Relaxed structures from a DFT study of Zn on C's site in Si2CN4 (Aea2)

They can include metastable forms and reference structures, such as a clean host or a free molecule. Learned potentials proposed many of the starting structures, and made any amorphous part.

A periodic cell (C11N48Si24Zn), relaxed in HSE06 with forces of up to 0.11 eV/Å left:
84
Lattice="10.9346 0 0 5.4673 -6.963 -7.2743 5.4673 6.963 -7.2743" pbc="T T T"
C 16.385 0.004 -14.317
Zn 10.897 -0.02 -13.683
N 19.51 -1.123 -11.969
C 13.664 -0.005 -11.888
C 19.146 0.022 -11.907
N 13.394 1.165 -11.895
N 13.906 -1.176 -11.838
N 18.824 1.17 -11.815
Si 7.671 -4.125 -9.709
Si 13.156 -4.145 -9.689
Si 10.417 -2.829 -9.698
Si 15.868 -2.811 -9.712
Si 11.442 2.822 -9.695
Si 16.922 2.817 -9.717
Si 8.702 4.148 -9.69
Si 14.185 4.139 -9.698
N 10.777 -1.191 -9.469
N 16.236 -1.183 -9.476
C 10.929 -0.002 -9.477
C 16.399 0.002 -9.502
N 16.562 1.187 -9.477
N 11.079 1.188 -9.446
N 17.105 -3.736 -8.956
N 12.955 3.189 -8.952
N 15.685 3.731 -8.956
N 11.639 -3.782 -8.941
N 8.905 -3.19 -8.949
N 14.364 -3.168 -8.941
N 7.491 3.173 -8.944
N 10.22 3.783 -8.944
Si 11.462 -4.144 -7.269
Si 5.933 -4.05 -7.281
Si 8.717 -2.841 -7.277
Si 14.168 -2.781 -7.274
Si 7.694 2.771 -7.281
Si 13.134 2.838 -7.279
Si 15.93 4.027 -7.281
Si 10.388 4.149 -7.273
N 13.684 -1.175 -7.065
C 8.241 -0.031 -7.075
C 13.609 0.022 -7.063
N 8.197 1.166 -7.101
N 11.082 -5.771 -7.014
N 8.292 -1.228 -7.002
N 13.522 1.216 -7.012
N 10.751 5.78 -7.018
N 15.91 -5.388 -6.931
N 5.95 5.367 -6.926
N 7.487 -3.807 -6.542
N 12.977 -3.781 -6.519
N 10.234 -3.182 -6.525
N 15.717 -2.974 -6.512
N 6.144 2.945 -6.513
N 11.623 3.2 -6.526
N 8.878 3.772 -6.519
N 14.377 3.784 -6.544
Si 7.631 -4.145 -4.862
Si 10.37 -2.799 -4.853
Si 11.487 2.833 -4.852
Si 14.245 4.159 -4.873
Si 13.107 -4.14 -4.847
Si 4.908 -2.789 -4.809
Si 6.019 2.769 -4.808
Si 8.738 4.144 -4.849
N 10.686 -1.155 -4.617
C 10.937 0.018 -4.625
N 11.188 1.19 -4.588
C 5.468 -0.01 -4.464
N 5.245 -1.184 -4.436
N 5.693 1.164 -4.421
N 6.131 -3.773 -4.096
N 11.605 -3.739 -4.104
N 3.403 -3.209 -4.086
N 8.86 -3.192 -4.105
N 7.521 3.198 -4.087
N 12.99 3.254 -4.104
N 4.794 3.752 -4.096
N 10.245 3.764 -4.104
N 2.876 -1.178 -2.206
C 2.702 0.007 -2.223
C 8.228 -0.001 -2.191
N 2.532 1.195 -2.201
N 8.058 1.184 -2.207
N 8.395 -1.189 -2.131

A periodic cell (C11N48Si24Zn), relaxed in HSE06 with forces of up to 0.13 eV/Å left:
84
Lattice="10.9346 0 0 5.4673 -6.963 -7.2743 5.4673 6.963 -7.2743" pbc="T T T"
C 16.387 0.004 -14.321
Zn 10.883 -0.021 -13.717
N 19.512 -1.131 -11.983
C 13.651 -0.003 -11.9
C 19.158 0.017 -11.918
N 13.377 1.166 -11.919
N 13.889 -1.175 -11.847
N 18.852 1.171 -11.831
Si 7.67 -4.123 -9.695
Si 13.163 -4.145 -9.684
Si 10.427 -2.832 -9.706
Si 15.864 -2.806 -9.716
Si 11.432 2.828 -9.704
Si 16.928 2.811 -9.72
Si 8.696 4.147 -9.685
Si 14.188 4.135 -9.686
N 10.774 -1.19 -9.48
N 16.223 -1.18 -9.49
C 10.929 -0.001 -9.489
C 16.399 0.002 -9.514
N 11.081 1.189 -9.463
N 16.575 1.183 -9.493
N 12.941 3.198 -8.951
N 11.645 -3.779 -8.937
N 17.111 -3.704 -8.945
N 8.918 -3.197 -8.949
N 14.367 -3.161 -8.937
N 7.49 3.165 -8.939
N 15.681 3.698 -8.946
N 10.213 3.781 -8.939
Si 11.48 -4.147 -7.265
Si 5.926 -3.968 -7.264
Si 8.737 -2.838 -7.276
Si 14.175 -2.761 -7.269
Si 7.687 2.753 -7.274
Si 13.115 2.837 -7.279
Si 15.936 3.945 -7.265
Si 10.373 4.152 -7.268
N 13.63 -1.174 -7.082
C 8.288 -0.028 -7.087
C 13.564 0.021 -7.079
N 8.247 1.168 -7.111
N 11.096 -5.773 -7.018
N 15.947 -5.36 -7.033
N 8.343 -1.222 -7.017
N 13.481 1.214 -7.028
N 5.912 5.341 -7.035
N 10.742 5.782 -7.022
N 7.485 -3.768 -6.534
N 12.997 -3.783 -6.52
N 10.247 -3.191 -6.522
N 15.723 -2.89 -6.503
N 6.138 2.865 -6.503
N 11.611 3.207 -6.522
N 14.378 3.747 -6.535
N 8.86 3.776 -6.52
Si 7.632 -4.136 -4.861
Si 10.374 -2.803 -4.851
Si 8.737 4.144 -4.85
Si 14.242 4.147 -4.87
Si 13.11 -4.14 -4.848
Si 4.9 -2.759 -4.799
Si 6.027 2.741 -4.797
Si 11.483 2.832 -4.849
N 10.688 -1.159 -4.611
C 10.936 0.014 -4.624
N 11.184 1.188 -4.59
C 5.465 -0.007 -4.378
N 5.242 -1.181 -4.343
N 5.689 1.166 -4.329
N 6.121 -3.772 -4.109
N 11.609 -3.744 -4.104
N 3.398 -3.206 -4.083
N 8.865 -3.196 -4.094
N 7.528 3.196 -4.083
N 12.988 3.247 -4.094
N 4.806 3.757 -4.109
N 10.243 3.765 -4.104
N 2.86 -1.181 -2.195
C 2.685 0.004 -2.21
C 8.245 0.001 -2.184
N 2.508 1.192 -2.183
N 8.07 1.186 -2.195
N 8.423 -1.186 -2.127

A periodic cell (C11N48Si24Zn, charge +3, net moment 1 μB), relaxed in DD-RSH-CAM:
84
Lattice="10.9346 0 0 5.4673 -6.963 -7.2743 5.4673 6.963 -7.2743" pbc="T T T"
C 16.378 0.052 -14.277
N 12.895 1.23 -12.755
C 13.362 0.083 -12.331
N 19.359 -1.132 -12.019
N 13.757 -0.962 -12.047
C 19.168 0.042 -11.93
N 18.993 1.218 -11.812
Si 7.689 -4.046 -9.689
Si 10.403 -2.775 -9.674
Si 16.898 2.754 -9.676
Si 11.358 2.857 -9.66
Si 13.106 -4.164 -9.643
Si 15.854 -2.86 -9.621
Si 14.103 4.099 -9.646
Si 8.651 4.211 -9.644
N 10.807 -1.148 -9.521
C 10.874 0.042 -9.525
N 10.953 1.234 -9.512
N 16.253 -1.245 -9.364
C 16.441 -0.066 -9.412
N 16.63 1.112 -9.418
N 17.094 -3.881 -8.885
N 11.606 -3.749 -8.899
N 14.36 -3.266 -8.887
N 8.886 -3.11 -8.9
N 7.438 3.248 -8.895
N 12.866 3.168 -8.896
N 15.606 3.646 -8.924
N 10.159 3.855 -8.898
Zn 6.943 6.107 -7.507
Si 8.807 -2.614 -7.263
Si 7.693 2.885 -7.251
Si 15.665 3.924 -7.279
Si 11.43 -4.107 -7.224
Si 6.119 -4.031 -7.191
Si 14.18 -2.877 -7.23
Si 12.986 2.708 -7.242
Si 10.384 4.222 -7.228
N 8.649 -0.95 -7.141
N 11 -5.725 -6.983
N 13.93 -1.227 -7.004
C 13.611 -0.08 -7.042
C 8.297 0.17 -7.034
N 13.3 1.073 -7.042
N 10.781 5.827 -6.97
N 7.951 1.305 -6.876
N 6.705 -5.816 -6.647
N 12.94 -3.779 -6.468
N 7.474 -3.331 -6.456
N 15.672 -3.344 -6.452
N 10.236 -3.122 -6.465
N 11.513 3.167 -6.476
N 14.236 3.636 -6.478
N 8.825 3.937 -6.483
N 5.869 4.889 -6.529
N 6.183 3.349 -6.439
Si 7.566 -3.883 -4.87
Si 13.109 -4.134 -4.798
Si 4.86 -2.765 -4.819
Si 10.392 -2.798 -4.787
Si 11.404 2.828 -4.798
Si 8.704 4.154 -4.795
Si 14.149 4.175 -4.835
N 5.226 -1.125 -4.701
C 5.444 0.045 -4.727
N 5.662 1.218 -4.73
Si 5.955 2.857 -4.747
N 10.655 -1.156 -4.488
C 10.872 0.019 -4.528
N 11.091 1.194 -4.5
N 11.596 -3.777 -4.046
N 6.108 -3.666 -4.039
N 8.882 -3.289 -4.029
N 3.354 -3.087 -4.04
N 7.453 3.306 -4.023
N 12.892 3.296 -4.048
N 4.692 3.744 -4.039
N 10.182 3.814 -4.04
N 7.937 1.135 -2.263
N 2.724 1.253 -2.347
C 8.152 -0.037 -2.22
C 2.75 0.095 -2.202
N 8.379 -1.212 -2.14
N 2.668 -1.103 -1.876

A periodic cell (C11N48Si24Zn, charge +2), relaxed in DD-RSH-CAM:
84
Lattice="10.9346 0 0 5.4673 -6.963 -7.2743 5.4673 6.963 -7.2743" pbc="T T T"
C 16.391 0.051 -14.283
N 12.947 1.244 -12.725
C 13.383 0.122 -12.312
N 19.353 -1.136 -12.015
N 13.767 -0.95 -12.047
C 19.165 0.039 -11.931
N 18.986 1.214 -11.816
Si 7.68 -4.078 -9.681
Si 10.392 -2.783 -9.67
Si 16.902 2.753 -9.675
Si 11.356 2.856 -9.663
Si 14.1 4.091 -9.654
Si 13.109 -4.155 -9.649
Si 15.868 -2.875 -9.608
Si 8.645 4.221 -9.641
N 10.789 -1.151 -9.522
C 10.866 0.038 -9.521
N 10.951 1.23 -9.494
N 16.26 -1.25 -9.352
C 16.441 -0.072 -9.408
N 16.624 1.109 -9.424
N 17.089 -3.906 -8.882
N 11.607 -3.747 -8.899
N 14.363 -3.268 -8.885
N 8.878 -3.126 -8.896
N 7.444 3.232 -8.899
N 12.864 3.166 -8.892
N 15.603 3.64 -8.926
N 10.157 3.854 -8.897
Zn 6.837 6.306 -7.418
Si 8.78 -2.629 -7.254
Si 15.669 3.93 -7.281
Si 6.145 -4.151 -7.17
Si 11.433 -4.103 -7.223
Si 14.205 -2.889 -7.223
N 8.656 -0.95 -7.164
Si 12.987 2.708 -7.239
Si 7.702 2.895 -7.249
Si 10.383 4.221 -7.228
N 11.023 -5.727 -6.986
N 13.928 -1.23 -7.012
C 13.613 -0.083 -7.044
C 8.3 0.169 -7.048
N 13.303 1.072 -7.04
N 10.802 5.826 -6.984
N 7.953 1.304 -6.887
N 6.66 -5.785 -6.696
N 12.942 -3.772 -6.465
N 15.684 -3.351 -6.458
N 10.232 -3.124 -6.467
N 11.517 3.17 -6.471
N 14.24 3.636 -6.477
N 8.838 3.93 -6.476
N 5.871 4.895 -6.547
N 7.455 -3.309 -6.438
N 6.189 3.354 -6.444
Si 7.575 -3.938 -4.884
Si 13.117 -4.128 -4.796
Si 4.879 -2.778 -4.834
Si 10.383 -2.805 -4.787
Si 11.392 2.837 -4.791
Si 5.966 2.864 -4.75
Si 8.697 4.22 -4.792
Si 14.146 4.167 -4.829
N 5.228 -1.123 -4.702
C 5.453 0.045 -4.729
N 5.677 1.22 -4.734
N 10.645 -1.157 -4.493
C 10.858 0.02 -4.533
N 11.071 1.196 -4.51
N 11.6 -3.772 -4.046
N 6.118 -3.672 -4.034
N 8.882 -3.304 -4.028
N 3.365 -3.087 -4.04
N 7.459 3.322 -4.024
N 12.888 3.289 -4.046
N 4.693 3.738 -4.039
N 10.178 3.83 -4.034
N 2.735 1.232 -2.384
N 7.935 1.136 -2.274
N 8.376 -1.213 -2.152
C 8.15 -0.037 -2.231
C 2.743 0.075 -2.209
N 2.651 -1.112 -1.873

A periodic cell (C11N48Si24Zn, charge +1, net moment 1 μB), relaxed in DD-RSH-CAM with forces of up to 0.13 eV/Å left:
84
Lattice="10.9346 0 0 5.4673 -6.963 -7.2743 5.4673 6.963 -7.2743" pbc="T T T"
C 16.403 -0.058 -14.299
N 13.395 1.11 -12.056
C 13.6 -0.063 -11.97
N 19.389 -1.213 -11.87
C 19.14 -0.048 -11.867
N 18.898 1.121 -11.855
N 13.799 -1.235 -11.849
Si 13.195 -4.233 -9.656
Si 7.723 -4.146 -9.679
Si 10.478 -2.872 -9.68
Si 15.871 -2.774 -9.701
Si 11.455 2.763 -9.671
Si 16.919 2.845 -9.67
Si 14.169 4.047 -9.715
Si 8.734 4.143 -9.659
C 10.998 -0.066 -9.485
C 16.369 0.035 -9.47
N 11.109 1.121 -9.494
N 10.895 -1.255 -9.434
N 16.151 -1.14 -9.448
N 16.582 1.204 -9.447
N 11.676 -3.88 -8.921
N 17.162 -3.657 -8.948
N 8.965 -3.214 -8.924
N 14.389 -3.226 -8.919
N 12.958 3.141 -8.906
N 7.478 3.244 -8.91
N 10.232 3.716 -8.911
N 15.667 3.775 -8.937
Zn 15.136 -6.33 -7.458
Si 6.145 -3.925 -7.302
Si 14.127 -2.839 -7.274
Si 8.838 -2.75 -7.276
Si 15.818 4.216 -7.268
N 15.966 5.901 -7.308
Si 11.474 -4.22 -7.243
Si 13.137 2.772 -7.234
Si 7.637 2.855 -7.249
Si 10.411 4.088 -7.24
N 8.519 -1.111 -7.095
C 8.223 0.046 -7.089
N 11.098 -5.838 -6.978
N 13.884 -1.223 -6.984
C 13.668 -0.046 -7.035
N 13.46 1.119 -7.039
N 7.92 1.196 -7.047
N 10.788 5.725 -7.032
N 4.996 -4.853 -6.544
N 12.99 -3.85 -6.492
N 7.581 -3.657 -6.504
N 15.638 -3.313 -6.463
N 10.299 -3.203 -6.503
N 11.63 3.136 -6.481
N 6.152 3.284 -6.486
N 8.903 3.74 -6.485
N 14.364 3.688 -6.471
Si 7.665 -4.19 -4.859
Si 13.139 -4.191 -4.803
Si 4.935 -2.852 -4.763
Si 10.413 -2.847 -4.826
N 5.296 -1.22 -4.754
Si 6.009 2.788 -4.848
Si 11.475 2.778 -4.809
Si 8.728 4.099 -4.817
Si 14.225 4.095 -4.819
C 5.468 -0.037 -4.721
N 5.645 1.137 -4.666
N 10.665 -1.194 -4.582
C 10.907 -0.027 -4.589
N 11.135 1.144 -4.542
N 6.191 -3.765 -4.052
N 11.647 -3.766 -4.065
N 8.919 -3.311 -4.086
N 7.537 3.077 -4.057
N 12.992 3.161 -4.067
N 4.799 3.714 -4.061
N 10.249 3.752 -4.07
N 3.435 -3.243 -4.046
N 8.222 -1.246 -2.393
N 3.01 -1.151 -2.221
C 8.201 -0.085 -2.226
C 2.736 0.006 -2.167
N 2.464 1.17 -2.076
N 8.27 1.107 -1.911

A periodic cell (C11N48Si24Zn, net moment 2 μB), relaxed in DD-RSH-CAM with forces of up to 0.14 eV/Å left:
84
Lattice="10.9346 0 0 5.4673 -6.963 -7.2743 5.4673 6.963 -7.2743" pbc="T T T"
C 16.391 0.004 -14.339
Zn 10.821 -0.035 -13.605
N 19.524 -1.131 -12.03
C 19.168 0.012 -11.952
N 13.357 1.162 -11.966
N 13.884 -1.163 -11.879
C 13.643 0.002 -11.933
N 18.875 1.161 -11.871
Si 13.168 -4.157 -9.672
Si 7.671 -4.113 -9.681
Si 10.431 -2.831 -9.695
Si 15.862 -2.804 -9.701
Si 11.429 2.833 -9.695
Si 16.932 2.802 -9.706
Si 14.19 4.121 -9.677
Si 8.691 4.16 -9.673
N 10.753 -1.178 -9.509
N 16.159 -1.164 -9.511
C 10.928 0.002 -9.515
C 16.401 -0.001 -9.531
N 11.102 1.181 -9.5
N 16.644 1.16 -9.518
N 11.659 -3.764 -8.922
N 17.131 -3.652 -8.925
N 8.935 -3.215 -8.931
N 14.379 -3.196 -8.918
N 7.479 3.197 -8.92
N 12.924 3.22 -8.933
N 15.66 3.639 -8.929
N 10.2 3.768 -8.924
Si 11.479 -4.148 -7.257
Si 8.755 -2.822 -7.269
Si 14.169 -2.77 -7.262
Si 7.693 2.766 -7.265
Si 13.1 2.821 -7.272
Si 15.916 3.907 -7.253
Si 10.375 4.154 -7.259
Si 5.946 -3.931 -7.247
N 8.415 -1.191 -7.057
N 13.63 -1.182 -7.119
C 8.32 -0.007 -7.116
C 13.535 0.003 -7.114
N 8.243 1.179 -7.138
N 13.419 1.186 -7.072
N 11.134 -5.787 -7.041
N 16.054 -5.357 -7.016
N 5.804 5.342 -7.047
N 10.715 5.794 -7.044
N 12.988 -3.777 -6.5
N 7.492 -3.706 -6.509
N 10.245 -3.212 -6.5
N 15.704 -2.907 -6.487
N 6.157 2.887 -6.486
N 11.615 3.225 -6.501
N 14.371 3.688 -6.51
N 8.87 3.775 -6.5
Si 7.63 -4.124 -4.853
Si 14.242 4.13 -4.862
Si 13.121 -4.137 -4.834
Si 4.899 -2.753 -4.791
Si 10.384 -2.807 -4.836
Si 6.029 2.744 -4.789
Si 11.476 2.831 -4.836
Si 8.73 4.145 -4.835
N 10.684 -1.154 -4.627
C 10.937 0.012 -4.639
N 11.19 1.177 -4.614
N 5.217 -1.164 -4.365
C 5.463 -0.003 -4.396
N 5.708 1.158 -4.35
N 6.13 -3.746 -4.09
N 11.623 -3.739 -4.085
N 3.408 -3.212 -4.062
N 8.881 -3.218 -4.079
N 7.518 3.206 -4.062
N 12.975 3.259 -4.077
N 4.799 3.742 -4.09
N 10.232 3.755 -4.084
N 2.879 -1.159 -2.208
C 2.677 0.015 -2.216
C 8.254 -0.011 -2.197
N 2.473 1.192 -2.189
N 8.046 1.162 -2.205
N 8.464 -1.186 -2.147

A periodic cell (C11N48Si24Zn, charge -1, net moment 1 μB), relaxed in DD-RSH-CAM with forces of up to 0.13 eV/Å left:
84
Lattice="10.9346 0 0 5.4673 -6.963 -7.2743 5.4673 6.963 -7.2743" pbc="T T T"
C 16.398 -0.026 -14.338
Zn 11.279 0.168 -13.797
N 13.886 -1.178 -11.858
N 19.307 -1.235 -11.94
C 19.127 -0.055 -11.935
N 18.97 1.127 -11.898
C 13.715 0.01 -11.733
N 13.533 1.172 -11.582
Si 14.13 4.037 -9.767
Si 13.126 -4.218 -9.703
Si 15.848 -2.874 -9.669
Si 10.432 -2.825 -9.728
Si 11.405 2.825 -9.716
Si 16.898 2.76 -9.695
Si 8.679 4.153 -9.681
Si 7.683 -4.114 -9.635
N 10.898 -1.202 -9.635
C 10.949 -0.009 -9.579
N 16.138 -1.22 -9.455
C 16.4 -0.058 -9.471
N 11.003 1.18 -9.506
N 16.674 1.101 -9.444
N 15.621 3.637 -8.957
N 11.625 -3.804 -8.944
N 17.111 -3.745 -8.877
N 14.352 -3.281 -8.928
N 8.921 -3.117 -8.944
N 7.443 3.228 -8.926
N 12.894 3.165 -8.922
N 10.175 3.753 -8.915
Si 11.457 -4.174 -7.271
Si 14.158 -2.859 -7.275
Si 8.865 -2.572 -7.29
N 9 -0.88 -7.321
Si 13.046 2.747 -7.272
Si 7.63 2.868 -7.259
Si 15.759 4.037 -7.287
C 8.486 0.182 -7.174
Si 10.367 4.13 -7.25
N 15.856 5.709 -7.165
Si 6.175 -3.805 -7.146
N 13.658 -1.254 -7.128
C 13.515 -0.074 -7.12
N 13.356 1.104 -7.076
N 11.072 -5.806 -7.044
N 7.998 1.253 -7
N 10.793 5.752 -7.04
N 12.972 -3.848 -6.51
N 10.278 -3.195 -6.518
N 15.661 -3.085 -6.503
N 11.561 3.142 -6.485
N 6.119 3.174 -6.515
N 14.295 3.612 -6.479
N 8.851 3.818 -6.495
N 7.525 -3.04 -6.427
N 6.551 -5.197 -6.295
Si 7.495 -4.253 -5.045
Si 5.986 2.799 -4.851
Si 13.113 -4.194 -4.835
Si 10.339 -2.906 -4.823
Si 4.872 -2.788 -4.813
Si 11.432 2.747 -4.811
Si 14.158 4.068 -4.839
Si 8.716 4.156 -4.812
N 10.713 -1.252 -4.561
C 10.912 -0.08 -4.598
C 5.393 0.012 -4.595
N 11.117 1.101 -4.588
N 5.679 1.168 -4.598
N 5.09 -1.134 -4.539
N 11.601 -3.846 -4.09
N 6.117 -3.688 -4.062
N 8.849 -3.327 -4.128
N 3.366 -3.211 -4.07
N 7.482 3.192 -4.084
N 4.74 3.717 -4.101
N 10.211 3.699 -4.059
N 12.931 3.165 -4.044
N 8.308 -1.261 -2.317
C 8.154 -0.084 -2.288
N 2.872 -1.163 -2.172
C 2.74 0.024 -2.187
N 7.992 1.104 -2.228
N 2.603 1.208 -2.152

A periodic cell (C11N48Si24Zn, charge -2), relaxed in DD-RSH-CAM with forces of up to 0.17 eV/Å left:
84
Lattice="10.9346 0 0 5.4673 -6.963 -7.2743 5.4673 6.963 -7.2743" pbc="T T T"
C 16.395 -0.035 -14.346
Zn 11.366 0.179 -13.845
N 19.222 -1.256 -11.867
C 19.101 -0.073 -11.914
N 18.968 1.116 -11.897
N 13.939 -1.17 -11.825
C 13.708 0.01 -11.697
N 13.489 1.164 -11.536
Si 14.135 4.026 -9.753
Si 13.121 -4.223 -9.708
Si 15.848 -2.87 -9.67
Si 10.426 -2.833 -9.737
N 10.91 -1.211 -9.65
Si 11.4 2.815 -9.72
Si 16.877 2.782 -9.674
Si 8.674 4.151 -9.684
Si 7.686 -4.11 -9.649
C 10.946 -0.019 -9.595
C 16.39 -0.05 -9.468
N 10.986 1.171 -9.515
N 16.122 -1.213 -9.447
N 16.669 1.107 -9.446
N 11.621 -3.808 -8.942
N 17.12 -3.728 -8.883
N 14.351 -3.292 -8.93
N 8.919 -3.114 -8.938
N 7.439 3.235 -8.927
N 12.885 3.153 -8.926
N 10.17 3.743 -8.917
N 15.61 3.654 -8.945
Si 11.448 -4.179 -7.271
Si 14.158 -2.881 -7.274
Si 8.861 -2.546 -7.289
N 9.061 -0.856 -7.347
Si 13.056 2.741 -7.273
Si 7.611 2.882 -7.254
Si 10.363 4.118 -7.251
Si 15.782 4.183 -7.259
Si 6.207 -3.778 -7.151
C 8.531 0.201 -7.197
N 13.662 -1.276 -7.122
C 13.498 -0.097 -7.132
N 13.312 1.076 -7.106
N 10.797 5.744 -7.055
N 11.059 -5.813 -7.048
N 8.034 1.267 -7.022
N 15.899 5.738 -6.974
N 12.964 -3.86 -6.508
N 10.265 -3.204 -6.516
N 15.659 -3.116 -6.504
N 6.105 3.143 -6.526
N 11.555 3.127 -6.491
N 14.295 3.584 -6.492
N 8.847 3.827 -6.493
N 7.505 -2.94 -6.411
N 6.662 -5.167 -6.343
Si 7.497 -4.243 -5.049
Si 5.98 2.801 -4.87
Si 14.166 4.078 -4.872
Si 13.105 -4.215 -4.83
Si 10.336 -2.915 -4.82
Si 4.865 -2.796 -4.818
Si 11.437 2.744 -4.814
Si 8.715 4.164 -4.809
N 10.703 -1.257 -4.571
N 5.078 -1.14 -4.555
C 10.905 -0.085 -4.601
C 5.397 0.006 -4.598
N 11.112 1.095 -4.59
N 5.699 1.157 -4.587
N 11.595 -3.851 -4.084
N 6.108 -3.692 -4.066
N 8.847 -3.34 -4.125
N 3.359 -3.22 -4.074
N 7.476 3.199 -4.085
N 12.936 3.155 -4.056
N 4.728 3.691 -4.096
N 10.212 3.692 -4.059
N 8.284 -1.268 -2.336
C 8.143 -0.092 -2.295
N 2.904 -1.156 -2.195
C 2.748 0.027 -2.199
N 7.982 1.099 -2.236
N 2.603 1.21 -2.164

A periodic cell (C11N48Si24Zn, charge -3, net moment 1 μB), relaxed in DD-RSH-CAM with forces of up to 0.12 eV/Å left:
84
Lattice="10.9346 0 0 5.4673 -6.963 -7.2743 5.4673 6.963 -7.2743" pbc="T T T"
Zn 11.383 0.177 -13.85
N 19.246 -1.245 -11.857
C 19.109 -0.063 -11.905
N 18.987 1.125 -11.871
N 13.885 -1.189 -11.778
C 13.695 -0.001 -11.687
N 13.489 1.158 -11.54
Si 14.133 4.025 -9.755
Si 13.12 -4.224 -9.707
Si 7.687 -4.111 -9.652
Si 15.845 -2.873 -9.672
Si 10.437 -2.846 -9.729
Si 11.389 2.826 -9.709
Si 16.878 2.787 -9.677
Si 8.676 4.148 -9.683
N 10.907 -1.213 -9.642
C 10.945 -0.02 -9.589
N 16.138 -1.216 -9.454
C 16.392 -0.049 -9.48
N 16.657 1.11 -9.456
N 10.987 1.17 -9.511
N 11.625 -3.821 -8.944
N 17.12 -3.728 -8.883
N 14.349 -3.284 -8.928
N 8.922 -3.121 -8.941
N 7.439 3.227 -8.924
N 12.883 3.157 -8.927
N 15.607 3.649 -8.942
N 10.165 3.755 -8.916
N 9.05 -0.862 -7.361
Si 11.434 -4.268 -7.259
Si 14.152 -2.879 -7.27
Si 8.874 -2.558 -7.289
Si 13.042 2.758 -7.269
Si 15.785 4.177 -7.259
C 8.516 0.191 -7.203
Si 7.617 2.88 -7.249
Si 10.376 4.211 -7.238
Si 6.206 -3.775 -7.15
N 13.693 -1.258 -7.123
C 13.515 -0.081 -7.134
N 13.323 1.09 -7.11
N 8.009 1.251 -7.022
N 15.929 5.734 -6.994
N 11.092 -5.834 -6.892
N 10.765 5.769 -6.891
N 12.964 -3.845 -6.508
N 10.277 -3.197 -6.525
N 15.66 -3.112 -6.503
N 6.1 3.133 -6.526
N 11.544 3.125 -6.498
N 14.293 3.597 -6.491
N 8.844 3.814 -6.491
N 7.511 -2.947 -6.413
N 6.655 -5.163 -6.34
Si 7.501 -4.251 -5.045
Si 5.979 2.799 -4.867
Si 14.165 4.088 -4.869
Si 13.097 -4.215 -4.842
Si 10.337 -2.92 -4.834
Si 4.863 -2.804 -4.814
Si 11.435 2.754 -4.826
Si 8.716 4.161 -4.817
N 10.679 -1.25 -4.576
N 5.087 -1.146 -4.557
C 10.903 -0.081 -4.603
C 5.394 0.002 -4.593
N 11.133 1.096 -4.589
N 5.686 1.155 -4.585
N 11.6 -3.829 -4.076
N 6.107 -3.699 -4.063
N 8.848 -3.343 -4.126
N 3.358 -3.222 -4.075
N 7.477 3.187 -4.089
N 12.934 3.165 -4.057
N 4.73 3.695 -4.095
N 10.206 3.681 -4.054
N 8.289 -1.269 -2.338
C 8.157 -0.09 -2.296
N 8.029 1.103 -2.254
N 2.862 -1.162 -2.219
C 2.735 0.024 -2.208
N 2.592 1.208 -2.174
C 5.452 -0.032 -0.108

A periodic cell (C11N48Si24Zn, charge -4), relaxed in DD-RSH-CAM with forces of up to 0.14 eV/Å left:
84
Lattice="10.9346 0 0 5.4673 -6.963 -7.2743 5.4673 6.963 -7.2743" pbc="T T T"
Zn 11.399 0.171 -13.852
C 19.113 -0.061 -11.895
N 19.26 -1.241 -11.846
N 18.999 1.128 -11.85
N 13.859 -1.195 -11.746
C 13.688 -0.004 -11.678
N 13.486 1.158 -11.539
Si 14.13 4.034 -9.75
Si 13.119 -4.225 -9.704
Si 10.445 -2.857 -9.724
Si 15.843 -2.875 -9.668
Si 11.38 2.836 -9.701
Si 16.879 2.792 -9.674
Si 8.676 4.147 -9.681
Si 7.689 -4.12 -9.648
N 10.896 -1.214 -9.644
C 10.945 -0.021 -9.59
N 16.145 -1.217 -9.452
C 16.393 -0.049 -9.485
N 16.652 1.111 -9.459
N 10.997 1.169 -9.512
N 11.633 -3.814 -8.944
N 17.122 -3.725 -8.877
N 14.349 -3.277 -8.923
N 8.924 -3.128 -8.94
N 7.437 3.223 -8.919
N 12.88 3.161 -8.926
N 15.603 3.645 -8.937
N 10.154 3.745 -8.914
N 9.04 -0.869 -7.369
Si 11.421 -4.329 -7.252
Si 14.144 -2.878 -7.265
Si 8.884 -2.57 -7.286
Si 13.031 2.772 -7.264
Si 15.788 4.168 -7.254
C 8.509 0.185 -7.208
Si 7.623 2.881 -7.244
Si 10.385 4.274 -7.23
Si 6.204 -3.771 -7.145
N 13.702 -1.247 -7.125
C 13.523 -0.07 -7.135
N 13.334 1.102 -7.112
N 8.001 1.244 -7.026
N 15.957 5.723 -6.994
N 11.088 -5.869 -6.879
N 10.758 5.808 -6.88
N 12.962 -3.837 -6.504
N 10.288 -3.189 -6.525
N 15.66 -3.106 -6.501
N 6.099 3.12 -6.523
N 11.537 3.121 -6.496
N 14.292 3.603 -6.487
N 8.844 3.807 -6.487
N 7.516 -2.952 -6.412
N 6.643 -5.16 -6.333
Si 7.503 -4.254 -5.04
Si 5.984 2.796 -4.861
Si 14.164 4.092 -4.864
Si 13.087 -4.22 -4.848
Si 10.337 -2.923 -4.838
Si 4.857 -2.807 -4.809
Si 11.434 2.76 -4.83
Si 8.722 4.166 -4.822
N 10.669 -1.245 -4.575
N 5.083 -1.147 -4.564
C 10.902 -0.078 -4.599
C 5.394 0 -4.584
N 11.14 1.097 -4.585
N 5.688 1.152 -4.586
N 11.601 -3.816 -4.066
N 6.107 -3.699 -4.061
N 8.848 -3.342 -4.121
N 3.353 -3.227 -4.076
N 7.48 3.187 -4.09
N 12.934 3.168 -4.053
N 4.731 3.693 -4.095
N 10.203 3.674 -4.044
N 8.304 -1.262 -2.335
C 8.161 -0.084 -2.291
N 8.082 1.114 -2.276
N 2.818 -1.171 -2.242
C 2.732 0.017 -2.205
N 2.569 1.2 -2.176
C 5.455 -0.03 -0.318
